DFT results

| formula | symmetry | system | method | remark | result | measured |
|---|---|---|---|---|---|---|
| ordered Al1.5Ga0.5S3 | P1 | - | PBEsol | - | bulk modulus 34 GPa | - |
| As2Sb2S3 | R-3m | - | LDA | - | energy of formation -0.09 eV per atom | - |
| MgZnCdBeSe4 | I-4 | - | GLLB-SC | - | theoretical band gap 3.24 eV | - |
| RhSn2 | Fm-3m | ε_biax = -2% in the (001) plane | r2SCAN | - | lowest optical phonon at the zone centre (negative if imaginary) 131.9 cm⁻¹ | - |
| BiIn2SbTe6 | Cm | - | rVV10 | - | bulk modulus 33 GPa | - |
| Ca2AgAuCu2Si4 | C222 | - | LDA | doubtful: it includes the strain energy of another functional's geometry | energy of formation -0.45 eV per atom | - |
| CoCuAl2 | Imm2 | - | LDA | - | volume 11.8 Å³ per atom | - |
| SrTiF5 | C2/c | - | r2SCAN | without LO-TO splitting | top optical phonon 579 cm⁻¹ | - |
| ordered Cs0.5Na0.5Cl | P4/nmm | - | PBEsol | - | static permittivity 8.6 | - |
| CuAu-ordered copper aluminum selenide | P-4m2 | - | rev-vdW-DF2 | - | volume 21.5 Å³ per atom | CuAlSe2 (I-42d): volume 21.54 Å³/atom (diffraction) |
| BeS | P4/nmm | - | PBEsol+D3 | - | theoretical smallest direct gap 2.836 eV | - |
| Li2MgSnSe2Te2 | C2 | - | PBEsol+D3 | - | volume 27.6 Å³ per atom | - |
| HfTiCu | P4/nmm | - | HSE06 | - | theoretical band gap 0.00 eV | - |
| BeCu2BrCl3 | Cm | ε_biax = -0.8% in the (010) plane | PBEsol | - | volume 20.1 Å³ per atom | - |
| strontium indium oxide | Pnma | ε_biax = -1.6% in the (001) plane | PET-MAD-S 1.6+D3(BJ) (machine-learned potential) | - | volume 12.9 Å³ per atom | unstrained SrIn2O4 (Pnma): volume 13.10 Å³/atom (diffraction) |
| MgZn4O5 | I-4m2 | - | PBEsol+U | - | hole mass (harmonic mean over directions) 0.777 m_e | - |